Computed values

In the lab, BaSrTi2O6 (alloy, Pm-3m) shows a smallest direct gap of 3.96 eV (film, optical transmittance). With DFT-PBEsol, we obtain for BST 50/50 (space group Fm$\bar{3}$m) ((111) plane strained biaxially by -0.75%) a calculated lowest direct bandgap of 1.805 eV.

Calculations on S$_{3}$Se$_{5}$W$_{4}$ (space group Cm) with PBE+D3(BJ) yield a calculated lowest direct bandgap of 1.285 eV.

Calculations on a sheet of BiSb5Te9 (+1% uniaxial strain in its plane, at right angles to a shortest lattice vector) with HSE06@PBE yield a calculated lowest direct bandgap of 1.274 eV.

With HSE06@PBE, we obtain for wurtzite germanium carbide (space group P6$_{3}$mc) (at p = 4.5 GPa) a calculated lowest direct bandgap of 4.156 eV.

Calculations on C$_{7}$Si (space group P$\bar{4}$3m) with non-SCC DFTB+LJ (tight binding) yield a calculated lowest direct bandgap of 6.057 eV.

Calculations on Al$_{2}$LaO$_{6}$Y (space group P4/mmm) (under uniaxial strain of -1.6% in the [001] direction) with DFT-PBE yield a calculated lowest direct bandgap of 3.331 eV.

Experiment gives unstrained MgF2 (P42/mnm) a band gap of 12.2 eV. Calculations on rutile magnesium difluoride (space group P4$_{2}$/mnm) ((001)-plane biaxial strain: +1%, cell clamped out of plane) with HSE06@PBE yield a calculated lowest direct bandgap of 9.224 eV.

With DFT-PBE, we obtain for AuO$_{6}$ScSn$_{2}$ (space group Pmm2) (at p = 5 GPa) a calculated lowest direct bandgap of 0.957 eV.

Calculations on H$_{8}$In$_{2}$Mg (space group P$\bar{3}$m1) with rev-vdW-DF2 yield a calculated lowest direct bandgap of 3.475 eV.

Calculations on ZnGeO3 (space group C2/m) with PBE+U yield a calculated lowest direct bandgap of 1.491 eV.

With HSE03, we obtain for a sheet of HfSSe a calculated lowest direct bandgap of 1.591 eV.

With DFT-PBEsol, we obtain for InO$_{3}$Sc (space group P6$_{3}$/mmc) ((10$\bar{1}$0) plane strained biaxially by -1.5%) a calculated lowest direct bandgap of 2.351 eV.

With DFT-r2SCAN, we obtain for GeKLi$_{3}$O$_{4}$ (space group P$\bar{1}$) a calculated lowest direct bandgap of 4.335 eV.

Calculations on Mg$_{2}$O$_{3}$Zn (space group P$\bar{3}$m1) ((0001) plane strained biaxially by +2%) with revTPSS yield a calculated lowest direct bandgap of 3.020 eV.

In experiments on MgSiN2 (Pna21), the smallest direct gap is 6.35 eV (film, optical transmittance). Calculations on MgSiN2 (space group R3m) (-1.5% biaxial strain in the (0001) plane) with HSE06@PBE yield a calculated lowest direct bandgap of 3.000 eV.

With DFT (LDA), we obtain for Ge$_{2}$O$_{8}$SiSn (space group C2/m) a calculated lowest direct bandgap of 2.165 eV.

With DFT-PBEsol, we obtain for Hf$_{2}$O$_{8}$ScTa (space group I$\bar{4}$) ((001) plane strained biaxially by +1%) a calculated lowest direct bandgap of 3.862 eV.

Calculations on HfO$_{8}$SiZr$_{2}$ (space group Pmm2) (in the HfZr$_{2}$TiO$_{8}$ lattice) with HSEsol yield a calculated lowest direct bandgap of 2.626 eV.

In the lab, AlN (F-43m) shows a smallest direct gap of 5.93 eV (film, spectroscopic ellipsometry). Calculations on zincblende aluminium nitride with DFT-HSE06 yield a calculated lowest direct bandgap of 5.543 eV.

In the lab, ZnO (F-43m) shows a band gap of 3.27 eV (zinc blende). With DFT-r2SCAN, we obtain for B3 zinc monoxide a calculated lowest direct bandgap of 1.130 eV.

Calculations on Ba$_{2}$O$_{6}$TiZr (space group Fm$\bar{3}$m) (under uniaxial strain of -1.5% in the [111] direction) with GW (G0W0@PBE) yield a calculated lowest direct bandgap of 3.677 eV.

With DFT-PBE, we obtain for titanium orthosilicate (space group Cmmm) (in the GeSiO$_{4}$ lattice) a calculated lowest direct bandgap of 1.161 eV.

With DFT-HSE06, we obtain for MoSe$_{5}$Te$_{3}$W$_{3}$ (space group Pm) a calculated lowest direct bandgap of 1.155 eV.

Calculations on tetragonal CsAuCl3 perovskite (space group I4/mmm) with DFT-PBEsol yield a calculated lowest direct bandgap of 0.734 eV.